Simulation summary

| compound | symmetry | case | observed | theory | remark | result |
|---|---|---|---|---|---|---|
| tetragonal Sc3Y2N5 | I4/mmm | - | - | LAK | doubtful: it includes the strain energy of another functional's geometry | formation energy per atom -1.96 eV/atom |
| NaO | Immm | -3.6% biaxial strain in the (010) plane | - | HSE06@PBE | - | calculated energy gap 3.79 eV |
| rock-salt CdS | Fm-3m | - | CdS (F-43m): volume 24.81 Å³/atom (diffraction) | MACE-MPA-0 (machine-learned potential) | - | cell volume per atom 20.9 Å^3/atom |
| triclinic SnGeSi2O8 | P1 | -1.2% biaxial strain in the (001) plane | - | DFT-PBEsol | - | E_strain 0.766 meV atom⁻¹; average in-plane stress (σ_xx + σ_yy)/2 (tensile > 0) -0.345 GPa |
| HfSeS | P-3m1 | +3% biaxial strain in the (0001) plane | - | optB88-vdW | without LO-TO splitting | maximum zone-center phonon frequency (no LO-TO splitting) 304 1/cm |
| monoclinic Ru2Ni2SiGe3 | Pm | on the lattice of Co2Ni2SiGe3 | - | RPBE | - | density of states N(E) averaged over approximately E_F ± 0.2 eV 0.282 states/eV per atom |
| rhombohedral PbZnSnS4 | R3m | - | - | PBE+D3(BJ) | - | mass density 4.897 g cm⁻³; average nearest-neighbour interatomic distance 2.526 Å; length of lattice vector a 3.808 Å; unit-cell parameter c 42.08 Å; mean bond length between the Sn site and its 6 nearest neighbours 2.628 Å |
| ZrNCl | - | sheet, -1.2% biaxial strain in its plane | - | DFT-PBEsol | - | ionization energy 6.38 eV |
| laffittite (AgHgAsS3) | - | - | volume 21.86 Å³/atom (diffraction) | DFT-r2SCAN | - | cell volume per atom 22.7 Å^3/atom |
| rhombohedral NiPt | R-3m | - | Ni0.5Pt0.5 (alloy, Fm-3m): ordered moment 0.28 μB (for Ni, magnetic diffuse neutron scattering) | WC | - | density of states N(E) averaged over approximately E_F ± 0.2 eV 1.583 states/eV per atom; mean carrier speed at the Fermi energy 2.954 10⁵ m/s; near-E_F spin polarization -58.53 %; highest spin moment of any atom 0.793 μB |
| tetragonal HfSiO4 | P-421m | at 10 GPa | HfSiO4 (I41/amd) at ambient pressure: volume 10.73 Å³/atom (diffraction) | PET-MAD-S 1.6 (machine-learned potential) | - | cell volume per atom 9.7 Å^3/atom |
| NbAsP | Cm | - | - | MS2 | doubtful: it includes the strain energy of another functional's geometry | formation energy per atom -0.64 eV/atom |
| trigonal ordered MoSe1.5Te0.5 | P-3m1 | P-3m1 order with 24% unlike pairs | - | PBE+D3(BJ) | doubtful: the gap is so narrow that the bands may be inverted | CBM effective mass 0.60 m_0 |
| hexagonal AlWN2 | P63/mmc | - | - | DFT-PBEsol | - | cell volume per atom 9.3 Å^3/atom |
| diamond-cubic Ge | Fd-3m | - | a = 5.658 Å (diamond cubic, literature value), density 5.33 g/cm³ (300 K, intrinsic) | DFT-r2SCAN | - | length of lattice vector a 5.675 Å; mass density 5.279 g cm⁻³; average nearest-neighbour interatomic distance 2.457 Å |
| tetragonal ordered Sc0.6Ga0.4N | I4/mmm | +2.4% biaxial strain in the (001) plane, other dimensions held | - | DFT-PBE | - | average in-plane stress (σ_xx + σ_yy)/2 (tensile > 0) 9.131 GPa |
| monoclinic Mg3Al2N4 | C2/c | -3% uniaxial strain along [001] | - | PBE+D3(BJ) | - | E_strain 3.764 meV atom⁻¹; σ (uniaxial, tension positive) -3.502 GPa |
| Sr2ZrHfO6 | P4mm | - | - | MACE-MPA-0 (machine-learned potential) | - | cell volume per atom 14.6 Å^3/atom |
| rhombohedral CsBiF6 | R-3 | -1% biaxial strain in the (0001) plane | unstrained CsBiF6 (R-3): a = 7.93, c = 8.27 Å (powder) | DFT-PBE | - | length of lattice vector a 8.165 Å; unit-cell parameter c 8.501 Å; mass density 4.627 g cm⁻³; average nearest-neighbour interatomic distance 2.180 Å; distance from fluorine to the closest atom in its first coordination shell 2.040 Å; largest F–ligand distance in the first coordination shell 2.040 Å |
| NbWTe4 | - | sheet, +3% uniaxial strain along a shortest lattice vector | - | DFT (LDA) | - | uniaxial stress (tension positive) 2.171 N/m |
| quartz-type BeF2 | P3121 | - | BeF2 (phase not stated): refractive index 1.33 (at 590 nm) | DFT-PBE | - | lowest zone-centre optic mode frequency (negative when imaginary) 79.14 1/cm; average ε_∞ 1.774; long-wavelength refractive index n_∞ averaged over polarisation directions 1.332; linear birefringence (e-ray index minus o-ray index) 0.003 |
| cubic perovskite SrZrO3 | - | - | density 5.48 g/cm³ (cubic, theoretical (X-ray) density), a = 4.154 Å (cubic perovskite, high-temperature phase, stable above 1360 K) | DFT (LDA) | - | mass density 5.453 g cm⁻³; average nearest-neighbour interatomic distance 2.221 Å; length of lattice vector a 4.103 Å; mean bond length between the Zr site and its 6 nearest neighbours 2.051 Å |
| tetragonal BaFe2P2 | I4/mmm | at 10 GPa | BaFe2P2 (I4/mmm) at ambient pressure: volume 18.35 Å³/atom (diffraction) | DFT-r2SCAN | - | cell volume per atom 16.4 Å^3/atom |
| AgCuAl2 | R3m | - | - | DFT-r2SCAN | doubtful | mean carrier speed at the Fermi energy 8.591 10⁵ m/s |
| trigonal SnZr2CGe2 | P3m1 | - | - | optB86b-vdW | - | formation energy per atom 0.14 eV/atom |
| cubic GaAs | - | - | band gap 1.43 eV (bulk) | mBJ | - | calculated smallest direct gap 1.214 eV |
| orthorhombic ordered Sn0.5Ge0.5Se | Pmc21 | -1.5% uniaxial strain along [100] | - | rVV10 | without LO-TO splitting | maximum zone-center phonon frequency (no LO-TO splitting) 203 1/cm |
| beta-Si3N4 | - | at 5 GPa | Si3N4 (β, P63/m) at ambient pressure: a = 7.604 Å (X-ray diffraction), density 3190 kg/m³, or 3.19 g/cm³ (theoretical pore-free density) | DFT-r2SCAN | - | length of lattice vector a 7.555 Å; unit-cell parameter c 2.888 Å; mass density 3.264 g cm⁻³; average nearest-neighbour interatomic distance 1.721 Å; distance from silicon to the closest atom in its first coordination shell 1.719 Å; largest Si–ligand distance in the first coordination shell 1.725 Å |
| alpha-ZrSi | - | -1.5% biaxial strain in the (010) plane | - | PET-OMAD-S (machine-learned potential) | - | E_strain 6.763 meV atom⁻¹; average in-plane stress (σ_xx + σ_yy)/2 (tensile > 0) -4.326 GPa |
| monoclinic ScAlO3 | C2/c | at 8 GPa | - | TPSS | - | hole eff. mass (directional harmonic avg.) 0.911 m_0 |
| Sr2NbTiO6 | P4/mmm | -1% biaxial strain in the (001) plane | - | DFT-PBEsol | - | density of states N(E) averaged over approximately E_F ± 0.2 eV 0.203 states/eV per atom; E_strain 3.275 meV atom⁻¹; average in-plane stress (σ_xx + σ_yy)/2 (tensile > 0) -4.296 GPa |
| trigonal Cu2GaAl2 | P3m1 | at 6 GPa | - | MACE-MPA-0 (machine-learned potential) | - | cell volume per atom 14.2 Å^3/atom |